Computed values

Compound & Space group & Functional & Result & measured \\
\hline
SrCuSF & P4/nmm & HSE06 & calculated lowest direct bandgap 2.88 eV; calculated band gap including spin-orbit coupling 2.87 eV & band gap = 3.1 eV \\
N2NaPa & I41/amd & r2SCAN & calculated lowest direct bandgap 2.31 eV & - \\
SrAg2F8 & I422 & HSE06 & calculated lowest direct bandgap 3.76 eV & - \\
Mn2O5Zn3 & Cmc21 & HSE06 & calculated lowest direct bandgap 1.78 eV & - \\